Computed values

## TiSOCl6 (P-1), -3% biaxial strain in the (001) plane
r²SCAN+D3(BJ) results
length of lattice vector a: 5.965 angstrom
b-axis length: 7.414 angstrom
c-axis length: 10.97 angstrom
density ρ: 2.424 g/cm^3
mean NN distance: 2.033 angstrom
shortest S nearest-neighbour distance: 1.461 angstrom
measured: TiSOCl6 (P-1): a = 6.179, b = 7.675, c = 10.714 Å (140 K, X-ray diffraction, on the paper's own axes)

## Al2BP2As (#119)
GGA-PBEsol results
volume: 18.0 Å³ per atom